1. trigonal B2NP (P3m1, trigonal): SevenNet-l3i5 (machine-learned potential) (remark: doubtful: it relaxed to a cell whose proportions differ from the given one's by over 8%) Hill shear modulus 138.9 GPa, Young's modulus E in the Hill approximation 352.8 GPa, elastic tensor component C11 397.2 GPa, elastic tensor component C12 162.0 GPa, elastic tensor component C13 139.7 GPa, elastic tensor component C33 667.5 GPa
2. rhombohedral SnGe2N4 (R3m, rhombohedral): DFT-PBE atomic volume 11.4 A^3/atom
3. rhombohedral CoPt2Cu (R3m, rhombohedral): DFT-PBEsol calculated E_gap 0.00 eV
4. P-AuBr, uniaxial strain ε = +2% along [100]: PBE+D3(BJ) atomic volume 27.4 A^3/atom; vs expt.: unstrained AuBr (P42/ncm): volume 28.02 Å³/atom (diffraction)
5. cubic LiAg7 (Fm-3m, cubic), uniaxial strain ε = +1.6% along [110]: GFN1-xTB (tight binding) atomic volume 18.5 A^3/atom
6. tetragonal SnZnO2 (P4mm, tetragonal): PBE+D3(BJ) (remark: doubtful) CBM effective mass 0.32 m_0
7. cubic Li (Im-3m, cubic), body-centred cubic before optimization: DFT-PBEsol lattice parameter along the a axis 3.426 Å, D_calc 0.573 g/cm^3, average nearest-neighbour interatomic distance 2.967 Å, minimum Li–neighbor distance d_min 2.967 Å; vs expt.: a = 3.47 Å (bcc), density 0.53 g/cm³
8. trigonal KAgCl2 (P-3m1, trigonal): DFT-PBEsol elastic tensor component C13 25.07 GPa, elastic tensor component C33 59.50 GPa, elastic tensor component C44 6.88 GPa, Voigt-Reuss-Hill Poisson ratio ν_VRH 0.412, longitudinal sound velocity vl (polycrystalline) 3.382 km/s, vt (polycrystal) 1.311 km/s
9. tetragonal Co2ZrSi2 (I4/mmm, tetragonal), biaxially strained by +1% in the (001) plane: DFT-PBE calculated E_gap 0.00 eV
10. hexagonal MoVS4 (P-6m2, hexagonal): rev-vdW-DF2 density of states within about 0.2 eV of the Fermi energy 0.335 states/eV per atom, spin polarization near the Fermi level -34.03 %, max. atomic spin moment ms 0.671 Bohr magnetons
11. rhombohedral CdMg6Se3Te4 (R3m, rhombohedral): LAK calculated direct gap Eg,dir 2.012 eV
12. hexagonal MgAgAl2 (P-6m2, hexagonal), under 6 GPa pressure: DFT-PBE atomic volume 21.1 A^3/atom